Hf3Ti3N4O6 (#8), under biaxial strain of +2.4% in the (001) plane
functional: SevenNet-l3i5+D3(BJ) (machine-learned potential)
volume per atom: 13.1 A^3/atom

Pd4GeSi3 (Pm), +2.4% biaxial strain in the (001) plane
functional: PET-OMat-S (machine-learned potential)
volume per atom: 15.8 A^3/atom

LiSbSe2 (I41/amd), -0.75% biaxial strain in the (100) plane
functional: r²SCAN
volume per atom: 22.6 A^3/atom

RuCuAl2 (Cmme)
functional: vdW-DF-C09
volume per atom: 13.3 A^3/atom

BaCaTi2O6 (P4/mmm), +2% uniaxial strain along [001]
functional: PET-OMAD-S (machine-learned potential)
volume per atom: 12.1 A^3/atom

Ge9Si (#160)
functional: MACE-MPA-0 (machine-learned potential)
volume per atom: 23.0 A^3/atom

SnSi2O6 (#5)
functional: SevenNet-l3i5 (machine-learned potential)
volume per atom: 14.8 A^3/atom

rock-salt TiN (Fm-3m)
functional: vdW-DF-cx
volume per atom: 9.4 A^3/atom
measured: volume = 9.49 Å³/atom (diffraction)

AlAg (#123)
functional: PBE
volume per atom: 17.1 A^3/atom
measured: AlAg (R-3m): volume = 17.18 Å³/atom (diffraction)

zinc-blende GaP, P = 4 GPa
functional: PBE+D3(BJ)
volume per atom: 19.8 A^3/atom
measured: GaP (F-43m) at ambient pressure: volume = 20.24 Å³/atom (diffraction)

Nb3AsP2 (#44), under uniaxial strain of -2% in the [100] direction
functional: PBE
volume per atom: 16.5 A^3/atom

Sn2PF (#31)
functional: optB88-vdW
volume per atom: 25.5 A^3/atom

MnGeO3 ilmenite, under uniaxial strain of -2.4% in the [0001] direction
functional: r²SCAN
volume per atom: 10.3 A^3/atom
measured: unstrained MnGeO3 (Pbca): volume = 12.20 Å³/atom (diffraction)

Sn2CuO3 (Cmm2)
functional: r²SCAN
volume per atom: 17.2 A^3/atom

CaSrHf2O6 (#123), P = 3 GPa
functional: TPSS
volume per atom: 13.6 A^3/atom

Sb3O7F (#65), under biaxial strain of -1% in the (010) plane
functional: PBE
volume per atom: 12.2 A^3/atom

InGa3Al2As6 (P3m1), -1% biaxial strain in the (11-20) plane
functional: r²SCAN
volume per atom: 23.4 A^3/atom

HfTaV4N6 (#156), under biaxial strain of -2.4% in the (10-10) plane
functional: r²SCAN
volume per atom: 9.4 A^3/atom

V4Sn2O9F2 (C2/m)
functional: PBE+U
volume per atom: 12.7 A^3/atom

LaBi2FeO6 (R3), at 20 GPa
functional: r²SCAN
volume per atom: 12.8 A^3/atom

HfC (#156)
functional: PBE
volume per atom: 16.4 A^3/atom

La5LuO9 (#146)
functional: PBEsol
volume per atom: 15.4 A^3/atom

V3Ga (#194)
functional: PBE
volume per atom: 14.0 A^3/atom

WSeTe (P-3m1)
functional: r2SCAN+D3(BJ)
volume per atom: 22.9 A^3/atom